Formula & Symmetry & Case & Functional & Remark & Result & experiment \\
\hline
anatase hafnium oxide & - & under biaxial strain of -1% in the (001) plane & r2SCAN meta-GGA & - & calculated energy gap 5.11 eV & unstrained HfO2 (amorphous): band gap 5.7 eV (electron energy loss spectroscopy) \\
BaMgAsCl & P4/nmm, tetragonal & - & MACE-MPA-0 (machine-learned potential) & - & ΔE$_f$ -1.34 eV per atom & - \\
alpha-lithium aluminate & R$\bar{3}$m, rhombohedral & +1% biaxial (0001) strain at constant perpendicular cell length & rigid-ion Morse (force field) & - & energy relative to the unstrained structure 2.761 meV per atom; mean in-plane stress (negative in compression) 5.438 GPa & - \\
NiFe2S4 & Fd-3m & - & DFT (PBEsol) & - & calculated energy gap 0.00 eV & - \\
CdSn$_5$S$_6$ & Pm, monoclinic & under biaxial strain of +0.75% in the (010) plane & rVV10 & - & direction-averaged hole mass m$_h$ (harmonic mean) 0.449 m0; energy relative to the unstrained structure 0.493 meV per atom; mean in-plane stress (negative in compression) 0.407 GPa & - \\
Hf4Sn2SiGeO16 & P-4m2 & - & r2SCAN meta-GGA & - & lattice parameter along the a axis 6.689 Å; lattice constant c 6.460 Å; theoretical density 7.516 g/cm3; average distance from each atom to its closest neighbor 1.857 Å; shortest Ge–neighbor distance in the first coordination shell 1.757 Å; longest Ge–neighbour distance in the first coordination sphere 1.757 Å & - \\
W2MoSi6 & C222 & -1% uniaxial strain along [001] & r2SCAN+rVV10 & - & volume per atom 13.2 Å³ per atom & - \\
NiPtK4H4 & No. 123 & - & DFT (PBEsol) & - & lattice parameter along the a axis 4.024 Å; lattice constant c 11.98 Å; theoretical density 3.546 g/cm3; average distance from each atom to its closest neighbor 2.074 Å; shortest Ni–neighbor distance in the first coordination shell 1.564 Å; longest Ni–neighbour distance in the first coordination sphere 1.564 Å & - \\
platinum dioxide & - & 2D sheet & PW91 & - & ionisation energy 7.02 eV & - \\
L12 Fe3Pt & Pm-3m & +1% biaxial strain in the (001) plane & DFT (PBE) & without LO-TO splitting & highest optical phonon frequency at Γ 272 1/cm & - \\
SrHfP$_2$ & R$\bar{3}$m, rhombohedral & - & SevenNet-l3i5 (machine-learned potential) & - & ΔE$_f$ -1.16 eV per atom & - \\
SnGeO$_4$ & I4$_1$md, tetragonal & under biaxial strain of -1.5% in the (001) plane & DFT (PBEsol) & doubtful & ε$_∞$ (isotropic average) 4.572; orientationally averaged refractive index in the long-wavelength limit 2.138 & - \\
SrNi$_2$Ge$_2$ & I4/mmm, tetragonal & pressurized to 6 GPa & DFT (PBE) & - & lattice parameter along the a axis 4.112 Å; lattice constant c 10.03 Å; theoretical density 6.857 g/cm3; average distance from each atom to its closest neighbor 2.526 Å; shortest Sr–neighbor distance in the first coordination shell 3.210 Å; longest Sr–neighbour distance in the first coordination sphere 4.112 Å & SrNi2Ge2 (I4/mmm) at ambient pressure: a = 4.17, c = 10.25 Å \\
Ni7Sn4 & P-6m2 & - & DFT (PBE) & - & density of states N(E) averaged over approximately E$_F$ ± 0.4 eV 0.593 states/eV per atom & - \\
Pb$_3$Ti$_2$SnO$_9$ & Pm, monoclinic & +2.25% biaxial (001) strain at constant perpendicular cell length & LAK & - & energy relative to the unstrained structure 11.31 meV per atom; mean in-plane stress (negative in compression) 5.892 GPa & - \\
KAlTe2 & P3m1 & - & DFT-LDA & doubtful: it includes the strain energy of another functional's geometry & ΔE$_f$ -0.45 eV per atom & - \\